First-principles data

Compound, Space group, Method, Remark, Formation energy [eV per atom], experiment
ordered InTe0.5S2.5, "P1, No. 1", WC, -, -0.29, -
In2Al2N3Sb, "Cm, No. 8", BEEF-vdW, -, -0.12, -
ordered Mg0.4Cd0.4Hg0.2Se, "Imm2, No. 44", DFT-LDA, -, -0.71, -
ordered In0.75Ga0.25Se0.5S0.5, "Cm, No. 8", r2SCAN+D3(BJ), -, -0.67, -
BaHfAu2Ga2, P-6m2, SCAN+rVV10, -, -0.82, -
Sr2As2O2S3, "C2/m, No. 12", MACE-MPA-0 (machine-learned potential), -, -1.49, -
HfMoCo4, "F-43m, No. 216", optB88-vdW, -, -0.16, -
HfO2, Pa-3, r²SCAN, -, -3.65, "HfO2 (phase not stated): formation enthalpy -1145 kJ/mol, or -3.956 eV/atom (298 K)"
Mn8N, Fm-3m, r²SCAN, -, 0.05, -
TaNi2Sn, "Fm-3m, No. 225", HSE, -, -0.26, -
PRhF6, "R-3, No. 148", WC, -, -1.84, -
Sc3C2, R-3c, HSE, doubtful: it includes the strain energy of another functional's geometry, -0.55, -
MgSc2Zr, "P4/mmm, No. 123", HSE, doubtful: it includes the strain energy of another functional's geometry, -0.06, -
TaTiN2, P321, SG4, -, -1.42, -
LuHBr, R-3m, PET-MAD-S 1.6 (machine-learned potential), doubtful: it includes the strain energy of another functional's geometry, -1.32, -
SrCa4CdS6, "C2/m, No. 12", r²SCAN, -, -2.17, -
Ca2Ir, "Fm-3m, No. 225", SCAN, doubtful: it includes the strain energy of another functional's geometry, -0.25, -
Rb2Na2HfTe4, "C222, No. 21", MS0, -, -1.02, -
MgCdZnSe2S, "C2, No. 5", PET-OMAD-S (machine-learned potential), -, -0.85, -
LuZr3, "Pmm2, No. 25", MACE-MPA-0 (machine-learned potential), -, 0.02, -
γ′-GaSe, R-3m, PET-OMat-S (machine-learned potential), doubtful: it includes the strain energy of another functional's geometry, -0.57, GaSe (P-6m2): formation enthalpy -159 kJ/mol (298 K)
Pt2Se3S, P2/m, rVV10, -, -0.37, -
Ca2PtH4, I4/mmm, RPA@r2SCAN, -, -0.64, -
PbHg3SeTe3, R3m, HSE, -, -0.26, -
Ti5Cu3, P-4m2, HSE, doubtful: it includes the strain energy of another functional's geometry, 0.05, -
Hf2AlSi2, "Immm, No. 71", r²SCAN, -, -0.67, -
ZrTi5C6, "P-3m1, No. 164", r²SCAN, -, -1.01, -
Rb2AuCuS2, C2/m, SOGGA11, -, -0.63, -
Ca3ZnAl3Cd2, "P-62m, No. 189", r2SCAN+D3(BJ), doubtful: it includes the strain energy of another functional's geometry, -0.30, -
NiAgPb4, "P4/mmm, No. 123", HSE, -, 0.09, -
ordered K2Te0.5Se0.5, "P4/mmm, No. 123", PBEsol+D3(BJ)-ATM, -, -1.06, -
Mo2RuAg, "P4mm, No. 99", TM, doubtful: it includes the strain energy of another functional's geometry, 0.42, -